Simulation summary

ThTi2O6 (P-31m) by r2SCAN+rVV10 => maximum zone-center phonon frequency without the nonanalytic correction 733 1/cm, frequency of the most intense Raman mode in the 120–400 cm⁻¹ range 234 1/cm, dS/dΩ of the strongest Raman line within 120–400 cm⁻¹ 182.5 10⁻⁹ per cm and steradian, total Raman dS/dΩ (non-LO modes, 120–400 cm⁻¹) 210.3 10⁻⁹ per cm and steradian, integrated intensity of the strongest Raman peak between 120 and 400 cm⁻¹ relative to the whole spectrum 10 % [expt.: ThTi2O6 (brannerite (monoclinic), C2/m): highest zone-centre phonon 765 cm⁻¹ (ceramic, Raman spectroscopy)]
Ga₂GeO₅ (C2/c) by DFT (r2SCAN) => mass density 6.24 g/cm^3, ΔE vs. competing phases 28 meV per atom, cohesive energy 4.93 eV atom⁻¹ [expt.: Ga2GeO5 (Pnnm): density 4.98 g/cm³]
CaGa₂GeO₆ (P2₁/c) by DFT (r2SCAN) => clamped-ion permittivity ε_∞ computed with the r2SCAN functional 3.53
MoReO₄F₂ (P4/mmm) by r2SCAN+rVV10, for the best-conducting or the mean polarisation => first plasmon energy E_p (best-conducting or mean polarisation) 2.82 eV
Mg₃Co₂O₆ (C2/m) by hybrid DFT (HSE06) => calculated VBM–CBM gap 3.9 eV
KAlF₄ (P4/mbm) by DFT (r2SCAN) => ion-clamped dielectric constant 1.94, min. optical phonon freq. -40 1/cm, highest optical phonon frequency for q → 0 including the nonanalytic term 769 1/cm
Y₂Ru₂Al (P4/mbm) by DFT (r2SCAN) => net magnetization 0.0 μB/atom
TlF (Fm3̄m) by r2SCAN+rVV10 => calculated VBM–CBM gap 2.2 eV
IrI₄F₂ (I4/mmm) by rev-vdW-DF2 => mass density 6.33 g/cm^3, ΔE vs. competing phases 36 meV per atom, Fermi-level density of states 0.42 per eV per atom
Cr₂Se₃ (P6₃/mcm) by r2SCAN+rVV10 => mass density 5.95 g/cm^3, cohesive energy 3.89 eV atom⁻¹, Fermi-level density of states 0.125 per eV per atom [expt.: Cr2Se3 (M (monoclinic, I2/m), C2/m): density 5.84 g/cm³ (X-ray density); Cr2Se3 (phase not stated): cohesive energy 3.47 eV per atom (heats of formation)]
PbHgBr4 (C2/m) by rev-vdW-DF2 => mean atomic volume 33 Å^3/atom
KSnN (P63mc) by optB86b-vdW => mean atomic volume 21 Å^3/atom
calcite-type GaBO₃ (R3̄c), temperature: 300 by PET-MAD, anharmonic (SCPH), on a structure that the potential relaxed and DFT didn't => static ω_min in the supercell (SCPH, ML potential, T = 300 K) 104 1/cm, static frequency of the softest cell-doubling mode at 300 K (SCPH, machine-learned potential) 136 1/cm, static frequency of the lowest Γ-point optical phonon, if polar, at 300 K from SCPH with a machine-learned potential 213 1/cm, σ^A(300 K) from SCPH using an ML potential 0.21, MLIP-based SCPH lattice vibrational free energy at 300 K 86.6 meV per atom, SCPH stabilisation temperature with a machine-learned force field 0.0 K
KLiS (P4/nmm) by DFT (r2SCAN) => mass density 2.01 g/cm^3, ΔE vs. competing phases -41 meV per atom, cohesive energy 3.22 eV atom⁻¹
LiInI (P1̄), wavelength: 633, thickness: 10 by DFT (r2SCAN) => plasma energy (minimum over polarisation directions) 0.03 eV, width of the transparency window above the lowest plasmon 1.48 eV, reflectivity R(λ = 633 nm) 47 %, −ε_1/ε_2 at 633 nm 0.23, L* colour parameter 79, CIELAB a* -6
ZrBeB (Immm) by DFT (r2SCAN) => calculated VBM–CBM gap 0.0 eV
BaPd₂AsP (I4/mmm) by DFT (r2SCAN) => maximum zone-center phonon frequency without the nonanalytic correction 281 1/cm, min. optical phonon freq. 68 1/cm, frequency ω for in-phase motion of barium and its periodic copies 98 1/cm
NaInSeS (R3m) by hybrid DFT (HSE06) => heat of formation -1.0 eV atom⁻¹
MgIr₃B (Pm3̄m) by DFT (r2SCAN) => calculated VBM–CBM gap 0.0 eV
Cu₂CdTiSe₄ (P4̄2m) by r2SCAN+rVV10 => mass density 5.29 g/cm^3, cohesive energy 3.78 eV atom⁻¹
CaPdCuAl₃ (P6̄m2), spin-unpolarized by r2SCAN+rVV10 => heat of formation -0.5 eV atom⁻¹
NaSrZn₂H₂ (R3m) by DFT (r2SCAN) => heat of formation -0.2 eV atom⁻¹
Ag₂SrSiSe₄ (I222) by r2SCAN+rVV10 => heat of formation -0.9 eV atom⁻¹
LaBi₃O₄S₂ (Pc) by DFT (r2SCAN) => calculated VBM–CBM gap 2.2 eV
NaNdTiO₄ (P4/nmm) by r2SCAN, of the electrons alone, at long wavelengths => index of refraction (n) 2.044, birefringence magnitude 0.096
SrY3As3 (P4/mmm) by r2SCAN+rVV10 => mass density 4.80 g/cm^3, ΔE vs. competing phases 52 meV per atom, cohesive energy 4.97 eV atom⁻¹, Fermi-level density of states 0.33 per eV per atom
claudetite (As2O3) (P21/c) by HSE06+D3 => static dielectric constant 7 [expt.: As2O3 (senarmontite type, Fd-3m): static permittivity 3.3]
Cs2CaSiO4 (Pnma) by DFT (r2SCAN) => calculated VBM–CBM gap 4.7 eV
SrHg₂Tl (P4/mmm) by DFT (r2SCAN) => mean atomic volume 29 Å^3/atom
CaPt3Si2 (P6/mmm) by DFT (r2SCAN) => heat of formation -0.9 eV atom⁻¹
Cu₂CdGeS₄ (Pc) by r2SCAN+rVV10 => heat of formation -0.5 eV atom⁻¹
Zr₅Ir₃N (P6₃/mcm) by DFT (r2SCAN) => mean atomic volume 17 Å^3/atom